At the Tersoff (force field) level, α-quartz SiO2 [P3221, trigonal] ((0001) plane strained biaxially by -4.5%, remaining dimensions unchanged) shows an elastic strain energy of 30.12 meV/atom and a mean in-plane normal stress in the tension-positive convention of -8.413 GPa. At the DFT (r2SCAN) level, NbZrN2 [P-6m2, hexagonal] (biaxially strained by -3% in the (0001) plane) shows a N(E) within ~0.2 eV of E_F of 0.307 states/eV per atom, a Fermi velocity averaged over the Fermi surface of 4.572 10⁵ m/s, an elastic strain energy of 43.91 meV/atom and a mean in-plane normal stress in the tension-positive convention of -21.76 GPa. According to PBE+U, CoP2O4 [P42/mbc, tetragonal] has a heat of formation of -1.76 eV/atom. According to PET-MAD-S 1.6 (machine-learned potential), Mg6S5Se [P3m1] has a volume per atom of 23.3 A^3/atom. According to DFT-PBEsol, HfTiCN [P4/mmm, tetragonal] (-1.6% [001] uniaxial strain) (remark: without LO-TO splitting) has an ω_max(Γ) of 643 cm⁻¹. According to DFT-PBEsol, HgAsSe2 [R-3m, rhombohedral] has a lowest Γ-point phonon frequency excluding acoustic modes (imaginary reported as negative) of 72.45 cm⁻¹. According to DFT (r2SCAN), ellisite (Tl3AsS3) has a computed bandgap energy of 1.32 eV. At the PET-OMat-S (machine-learned potential) level, Mn3Co [P4/mmm] shows a lowest Γ-point phonon frequency excluding acoustic modes (imaginary reported as negative) of 53.43 cm⁻¹. According to PET-OMat-S (machine-learned potential), ScInY2O6 [R3] (-2% biaxial strain in the (10-10) plane) has a volume per atom of 13.3 A^3/atom. At the MACE-MPA-0 (machine-learned potential) level, CuAuO4 [Amm2, orthorhombic] (remark: doubtful: it relaxed to a cell whose proportions differ from the given one's by over 8%; without LO-TO splitting) shows an ω_max(Γ) of 542 cm⁻¹. According to DFT-PBE, NiPtC [Fdd2, orthorhombic] has a net magnetization of 0.00 μ_B/atom. At the DFT-PBEsol level, Cu3LaS3 [R-3, rhombohedral] shows a volume per atom of 18.1 A^3/atom. According to SevenNet-l3i5 (machine-learned potential), NiCo3GeSi3 [R3, rhombohedral] has a volume per atom of 11.4 A^3/atom. At the DFT-PBEsol level, Ti2BiKO6 [P4/mmm, tetragonal] (fixed KBiHf2O6 cell) (remark: doubtful) shows a m_e* of 0.78 m_0. At the AM05 level, WHfO5 [C2, monoclinic] (remark: doubtful) shows a harmonic mean of the directional hole effective masses of 3.273 m_0. According to PET-OMat-S (machine-learned potential), cubic SrSi2 has a bulk modulus K of 58 GPa. Experimentally, it has a bulk modulus of 50.3 GPa (SrSi2 type). At the DFT-PBEsol level, Au3Ag2In2Sn3 [Pm] (at 6 GPa) shows a N(E) within ~0.2 eV of E_F of 0.347 states/eV per atom. According to DFT (LDA), TaWSi4 [Pmma, orthorhombic] has a mass density of 9.463 g/cm3, an average nearest-neighbor distance of 2.598 Å, a unit-cell edge length a of 4.094 Å, a lattice constant b of 3.245 Å, a cell parameter along the c axis of 12.60 Å and a mean distance between the tungsten site and the 10 closest atoms of 2.616 Å. According to DFT-PBEsol, sudburyite (PdSb) has a mass density of 9.407 g/cm3, an average nearest-neighbor distance of 2.740 Å, a unit-cell edge length a of 4.086 Å, a cell parameter along the c axis of 5.571 Å and a mean distance between the palladium site and the 8 closest atoms of 2.751 Å. In the lab, it shows a density of 9.37 g/cm³ (sudburyite, directly measured) and a = 4.075, c = 5.591 Å (diffraction). According to DFT (r2SCAN), PtCo3Ge2Si2 [Pm] (+2% uniaxial strain along [001]) has a N(E) within ~0.2 eV of E_F of 0.315 states/eV per atom, an elastic strain energy of 3.218 meV/atom and an axial stress under uniaxial loading (tensile positive) of 4.150 GPa. According to SevenNet-0 (machine-learned potential), InAlO3 [R32, rhombohedral] has an elastic modulus C44 of 68.55 GPa, a Poisson's ratio (Voigt–Reuss–Hill average) of 0.317, an aggregate compressional wave velocity V_P of 6.948 km/s, a shear sound speed (polycrystalline) of 3.595 km/s and a Debye temperature from elastic constants of 540.1 K. According to DFT-PBE, rutile-type MgF2 has a computed smallest direct gap of 6.852 eV. Experimentally, MgF2 (P42/mnm) has an optical gap of 11.8 eV (single crystal, approximate one-photon absorption edge). At the DFT (r2SCAN) level, PtZrCo6Ge5 [P-6m2, hexagonal] (remark: doubtful: it includes the strain energy of another functional's geometry) shows a heat of formation of -0.11 eV/atom. According to DFT-PBE, Co3PtSi4 [Pm, monoclinic] has a mean distance between the cobalt site and the 10 closest atoms of 2.524 Å. At the PBE+D3(BJ) level, Ga6In2Te3Se5 [P3m1, trigonal] (at 0.5 GPa) shows a m_e* of 0.07 m_0. According to WC, cubic CaTiO3 [Pm-3m] (started as Pm-3m) (remark: doubtful: it includes the strain energy of another functional's geometry) has a heat of formation of -3.30 eV/atom. Measurements on CaTiO3 (Pnma) find a formation enthalpy of -1661 kJ/mol (298 K, Kubaschewski's thermochemical tables). According to DFT (r2SCAN), hexagonal Ni2In [P63/mmc] has a heat of formation of -0.02 eV/atom. At the DFT-PBEsol level, a two-dimensional structure of In4TeSeS2 (remark: doubtful) shows an electron affinity χ of 4.42 eV. At the DFT (r2SCAN) level, FeAuOS [R3m, rhombohedral] (biaxially strained by -1.2% in the (0001) plane) shows a largest local spin magnetic moment μ_spin of 1.916 μ_B. According to PBE+D3(BJ), monoclinic InSe [C2/m, monoclinic] (biaxially strained by +1.2% in the (001) plane) has a volume per atom of 25.9 A^3/atom. According to PBE0@PBE, ordered Ge0.0625Si0.9375 [Amm2, orthorhombic] (biaxially strained by +1% in the (010) plane) has a computed smallest direct gap of 1.811 eV. At the DFT-PBEsol level, Cu3LaBa2O7 [Pmmm, orthorhombic] (biaxially strained by +2% in the (001) plane) shows a N(E) within ~0.4 eV of E_F of 0.478 states/eV per atom.